Computed values

CsCeCdSe3 (Cmcm) was studied in r2SCAN0, where its lattice constant a equals 4.421 Å, its lattice constant b equals 16.005 Å and its lattice constant c equals 11.530 Å. In the lab, CsCeCdSe3 (Cmcm) shows a = 4.388, b = 15.758, c = 11.424 Å (153 K, diffraction, on the paper's own axes). Ca4PrO(BO3)3 (PrCOB) (Cm, monoclinic) was studied in DFT-HSE06 (remark: 4f levels left out), where its calculated band gap equals 6.0 eV. Within revPBE+D3, filled skutterudite Fe4P12Pr is found to have an elastic constant C33 of 371 GPa, an elastic constant C44 of 124 GPa and an elastic constant C66 of 124 GPa. rock-salt caesium fluoride was studied in r2SCANh, where its static permittivity equals 8. Experimentally, it has a static permittivity of 7.77 (NaCl structure, 200 K). Within G0W0 from r2SCAN, Li2SiO3 (dilithium metasilicate) (Cmc21, orthorhombic) (on the r2SCAN structure) is found to have a calculated band gap of 9.0 eV. Within r2SCAN0, B3Cd4GdO10 (Cm, monoclinic) (on the r2SCAN structure) is found to have a calculated band gap of 4.8 eV. Within optB88-vdW, FeB-type thorium monosilicide is found to have a lattice constant a of 7.959 Å, a lattice constant b of 4.174 Å and a lattice constant c of 5.910 Å. Experimentally, it has a = 7.88, b = 4.15, c = 5.89 Å (diffraction, on the paper's own axes). alpha-zirconium (P63/mmc, hexagonal) was studied in vdW-DF-cx, where its lattice constant a equals 3.190 Å and its lattice constant c equals 5.118 Å. In the lab, Zr (P63/mmc) shows a = 3.231 Å (α, hP2). α-calcium metal was studied in r2SCAN+rVV10, where its lattice constant a equals 5.547 Å. Experimentally, it has a = 5.56 Å (α, fcc, 298 K). Within PBE0, rock-salt lead(II) telluride is found to have a volume of 35 Å³/atom. Experimentally, PbTe (Fm-3m) has a volume of 33.60 Å³/atom (diffraction). CsCl-type InPd was studied in optB86b-vdW, where its lattice constant a equals 3.273 Å. Experiment gives InPd (Pm-3m) a = 3.25 Å (B2). C15 HfCo2 (Fd-3m) was studied in BEEF-vdW, with its ensemble's spread, where its energy of formation equals -0.3 eV/atom. When it is measured, the formation enthalpy is -118 kJ/mol, or -0.408 eV per atom (by direct synthesis calorimetry).